Calculated properties

Sc2MgZnAl2O8 (space group Imm2, orthorhombic)
functional: LDA
calculated VBM–CBM gap: 3.90 eV

Ru2PtNi (space group C2/m, monoclinic), (010)-oriented surface, 4.0 Å film
functional: PBE
average nearest-neighbor distance: 2.497 Å
slab thickness between the outermost nuclei: 2.692 Å
shortest interatomic distance d_min: 2.375 Å

Sc2InN3 (space group P-3m1, trigonal)
functional: PBEsol
atomic volume: 11.7 Å³ per atom

Pd3P2S8 (space group P-3m1, trigonal)
functional: PBE+D3(BJ)
hole effective mass (harmonic mean over directions): 1.227 m₀

Ta2VC3 (space group P-3m1), neutral V-on-Ta antisite, 24-atom cell
functional: r2SCAN
average DOS within approximately ±0.4 eV of the Fermi level: 0.393 states/eV per atom

NaNbO2 (space group P63/mmc, hexagonal)
functional: SevenNet-0 (machine-learned potential)
atomic volume: 11.3 Å³ per atom
observed: volume 11.01 Å³/atom (diffraction)

Ga4Al3InSb8 (space group R3m, rhombohedral)
functional: LDA
formation enthalpy: -0.12 eV atom⁻¹

TaVO4 (space group Cmmm, orthorhombic), neutral Ta monovacancy (v_Ta), 24-atom cell
functional: PBEsol
average DOS within approximately ±0.4 eV of the Fermi level: 0.287 states/eV per atom
spin polarization near EF: 86.43 %
total spin magnetic moment of the cell: 3 μB
highest spin magnetic moment among all atomic sites: 0.654 μB

GeSiO4 (space group C2221), (110) surface, 15.0 Å film
functional: HSE06@PBE
calculated Eg (direct): 6.208 eV

PdAuSn8, thin film exposing the (010) face, about 12 Å thick (on the ordered crystal's own axes), with Sb for the outermost Sn
functional: PBEsol
remark: doubtful
average DOS within approximately ±0.2 eV of the Fermi level: 0.493 states/eV per atom

Sc4Y2O9 (space group R3, rhombohedral), neutral Y monovacancy (V_Y) (7-fold site), 60-atom cell
functional: HSE06
calculated maximum bandgap in the neighbourhood of the Fermi energy: 3.758 eV
calculated energy separation between the highest filled and lowest empty states: 0.000 eV
total spin magnetic moment of the cell: 3 μB
highest spin magnetic moment among all atomic sites: 0.728 μB

TiTaNb2N4 (space group P3m1, trigonal), C substituting for N (C_N) (next to 3 Ta and 3 Ti), under +1.5% of biaxial strain in the (0001) plane, 6.25% C
functional: PBEsol
average DOS within approximately ±0.4 eV of the Fermi level: 0.320 states/eV per atom

AgCrP2Se6 (space group C2), sheet, 1 layer
functional: r2SCAN
magnetization M: 0.30 μB per atom

ZrO2 (space group P42/nmc), (100) surface, 7.2 Å film
functional: PBE
CBM depth below vacuum: 2.47 eV
observed: ZrO2 (phase not stated): electron affinity 2.07 eV

Ge5STe4 (space group Cm), (010) surface, 8.1 Å film
functional: r2SCAN
ionization energy: 4.72 eV

hawleyite (CdS), (110)-oriented surface, 12.4 Å film
functional: PBEsol
ionization energy: 5.98 eV
observed: CdS (phase not stated): ionisation energy 6.7 eV (single crystal, (110) face, 1x1 surface)

GeTi2VO8 (space group Cmm2, orthorhombic), neutral antisite Ge on the Ti sublattice (Ge_Ti) (site 1 of 2), 24-atom cell, from the pure elements
functional: PBE
formation energy E_f: 4.28 eV

BaCd2Sb2 (space group P-3m1, trigonal), neutral Cd monovacancy (V_Cd), 30-atom cell, from the pure elements
functional: PBEsol
remark: doubtful: it includes the strain energy of another functional's geometry
formation energy E_f: 1.84 eV

AlInGa2Sb4 (space group Pm, monoclinic)
functional: mBJ
hole effective mass (harmonic mean over directions): 0.104 m₀

ordered Mg0.5Zn0.5O (space group P4/mmm, tetragonal)
functional: SCAN
calculated maximum bandgap in the neighbourhood of the Fermi energy: 2.237 eV
calculated energy separation between the highest filled and lowest empty states: 2.237 eV
observed: Mg0.5Zn0.5O (alloy): band gap 4.5 eV (film, metastable solid solution)

Na2LiBi3S6 (space group C2/m, monoclinic)
functional: PET-OMat-S (machine-learned potential)
incompressibility: 41 GPa

Sb2SeSTe (space group P2/m), Hg substituting for Sb (next to 2 S, 1 Se and 3 Te), 6.25% Hg
functional: LDA
calculated maximum bandgap in the neighbourhood of the Fermi energy: 0.498 eV
calculated energy separation between the highest filled and lowest empty states: 0.000 eV

TiGe3O8 (space group P3m1, trigonal)
functional: WC
remark: doubtful: the cell and its end members may not have kept one structure
ΔH_mix relative to TiO2 (P63/mmc) and GeO2 (P63/mmc): -37.56 meV per atom

YSc2In2N5 (space group Imm2, orthorhombic), (010)-oriented surface, 6.9 Å film
functional: r²SCAN+rVV10
ionization energy: 4.05 eV